Calculated properties

Formula; Symmetry; Case; Theory; Remark; Result; lab value
Hg2STe; P3m1; +2% biaxial strain in the (0001) plane; r2SCAN; -; cell volume per atom 31.4 Å3/atom; -
Mo3ReS8; P-6m2, No. 187; at 6 GPa; PBE; -; DOS within ~0.4 eV of EF 0.240 states/eV per atom; -
BiS6Sb3; -; 2D sheet; PBE+D3; doubtful; IP 5.43 eV; -
NZr; P6_3/mmc, No. 194; [1-100] axis strained uniaxially by -1%; PBE; -; cell volume per atom 12.1 Å3/atom; unstrained NZr (Fm-3m): volume 11.99 Å³/atom (diffraction)